Simulation summary

formula & symmetry & case & theory & result & observed \\
\hline
Sc2WC3 & C2/m & - & Meep, on r2SCAN & contrast of the mask's dense lines 96.1 %; mask's difference in best focus between two pitches 5.8 nm & - \\
Pt₅Se₄ & No. 14 & - & r²SCAN & volume 18.8 Å³ per atom & volume = 18.35 Å³/atom (diffraction) \\
TlBaLaSc2Se2S4 & Cc & temperature: 300 & Boltzmann equation in the hybrid HSE06 & mean lattice thermal conductivity at 300 K by the Boltzmann equation in HSE06 0.64 W/(m K); lattice thermal conductivity in its worst direction at 300 K by the Boltzmann equation in HSE06 0.44 W/(m K); ratio of the best direction's lattice thermal conductivity to the worst's at 300 K by the Boltzmann equation in HSE06 2.02; mean width of the phonons, as a share of their frequency, in HSE06 at 300 K 4.0 %; share of the lattice thermal conductivity that is tunnelling between modes in HSE06 at 300 K 39 % & - \\
WTi₅O₁₃ & No. 2 & - & r²SCAN & density 5.15 g/cm³; energy above competing phases 23 meV/atom; cohesive energy 6.69 eV/atom & - \\
AlInLi₂ & No. 216 & (1 1 0) slab & r²SCAN & work function 4.09 eV & - \\
AlCo₂Si & No. 225 & - & r²SCAN & ratio of the second-greatest to the greatest of the three principal plasma energies 1; share of sunlight that a flat surface absorbs 51 %; transmittance of daylight through a film 10 nm thick 38 %; plasmonic quality −ε1/ε2 at 250 nm 0.00; reflectance at 250 nm 32 %; contrast of the reflectance between polarisations at 250 nm 0 points & - \\
YLa₂Po₃ & No. 164 & - & r²SCAN & density 7.86 g/cm³; energy above competing phases 23 meV/atom; cohesive energy 4.45 eV/atom; states at Fermi level 0.74 per eV per atom & - \\
Sn₄Pt₄HfLu₃ & No. 121 & (1 0 0) slab & r²SCAN & work function 4.13 eV & - \\
NiMnAs & No. 62 & (1 0 1) slab & r²SCAN & surface energy 1.04 J/m² & - \\
Cs6Cu2Si2Te7Se & Cm & - & r²SCAN & net moment 0.00 μB per atom & - \\
GaCo & No. 148 & - & r²SCAN & energy of formation -0.16 eV per atom & GaCo (B2, Pm-3m): formation enthalpy = -71 kJ/mol \\
terbium orthoniobate & No. 13 & (1 1 1̄) slab & r²SCAN & surface energy 0.93 J/m² & - \\
In₃AuPd₂Ti₃Li₂ & No. 119 & (1 1 0) slab & r²SCAN & surface energy 1.64 J/m² & - \\
GdAu3O6 & C2/c & - & HSEsol & calculated band gap with spin-orbit coupling 2.99 eV; density 10.48 g/cm³; energy above competing phases -4 meV/atom & - \\
AlGe₈Sb & No. 31 & - & r2SCAN+rVV10 & bulk modulus 68 GPa & - \\
4H-germanium & No. 194 & - & Boltzmann equation in r2SCAN & share of the lattice thermal conductivity that is tunnelling between modes at 300 K by the Boltzmann equation in r2SCAN 0.44 %; ratio of the best direction's lattice thermal conductivity to the worst's at 300 K by the Boltzmann equation in r2SCAN 1.19; lattice thermal conductivity in its worst direction at 300 K by the Boltzmann equation in r2SCAN 38.93 W/(m K); mean width of the phonons, as a share of their frequency, at 300 K by the Boltzmann equation in r2SCAN 0.43 %; mean lattice thermal conductivity in r2SCAN at 300 K 43.9 W/(m K) & Ge (diamond, Fd-3m): thermal conductivity = 59.9 W/(m K) (300 K) \\
NaSc3S4 & R-3m & - & r2SCAN+rVV10 & width of the clear window above the lowest plasmon 0.82 eV; width of the hyperbolic range of photon energy 0.43 eV; chroma C* 31; lightness L* 35; redness a* 26; yellowness b* -16 & - \\
K2Hf3O6(O2) & Pmmn & - & r2SCAN0, of the electrons alone, at long wavelengths & birefringence 0.072; refractive index 1.639 & - \\
HgLi₂Te₂ & No. 43 & - & r2SCAN+rVV10 & net moment 0.00 μB per atom & - \\
Bi2GeTe4 & R-3m & temperature: 300 & Boltzmann equation in r2SCAN+rVV10 & mean width of the phonons, as a share of their frequency, at 300 K by the Boltzmann equation in r2SCAN 8.52 % & - \\
Zn₂AgTlO₄ & No. 121 & - & r²SCAN & calculated band gap 0.00 eV & - \\
strontium hafnium oxide & No. 62 & - & HSE06 & calculated band gap 5.86 eV & SrHfO3 (Pnma): band gap = 6.1 eV (film, spectroscopic ellipsometry) \\
Al₃MgSiP₅ & No. 4 & - & r²SCAN & energy of formation -0.64 eV per atom & - \\
CoPaGe & No. 216 & temperature: 900, bands: hse06, carriers: holes, doping: 19 & perturbation theory (r2SCAN) & electronic permittivity, as AMSET was given it 28.9 & - \\